1. K2Ca2CuO2(CO3)2 (Fmmm): r²SCAN linear response magnon band width W_mag (linear-response method) 509 meV, paramagnetic Curie temperature θ_p from linear-response theory -320 K, magnon velocity v_m calculated by the linear-response method 157.8 km/s
2. orthorhombic TiGeSiO6 (I212121): HSE06 formation energy from the elements -2.53 eV atom⁻¹
3. tetragonal SrYOs3Si3 (P4/nmm): r2SCAN net spin moment 0.00 Bohr magnetons per atom
4. monoclinic K3PdP2I (P21/m): r2SCAN r2SCAN high-frequency relative permittivity 5.20
5. orthorhombic Tl2Cu2SnS4 (Ibam), compare: mixture: PBEsol against the same mixture E(compound) − E(competing-phase mixture) in PBEsol 38 meV/atom
6. elpasolite Rb2NaLuF6: HSE06 volume 17.4 A^3/atom
7. orthorhombic NaTiF4 (Pbcn): r2SCAN volume 13.1 A^3/atom; vs experiment: volume 13.21 Å³/atom (diffraction)
8. rhombohedral Cs3NaPb8O18 (R-3m): r²SCAN+rVV10 K_0 43 GPa
9. monoclinic Gd2CuS4 (C2/m): PBE net spin moment 0.00 Bohr magnetons per atom
10. MnCN2 (I-42d): r2SCAN largest atomic magnetic moment 3.92 Bohr magnetons, saturation magnetic polarisation J_s 0.00 T, energy by which FM order is favored over the best competing order -119 meV per magnetic atom
11. trigonal SrEuPt2P2 (P-3m1): r2SCAN net spin moment 1.08 Bohr magnetons per atom
12. tetragonal NaLiAl2Se4 (I-4): HSEsol calculated band gap E_g 3.89 eV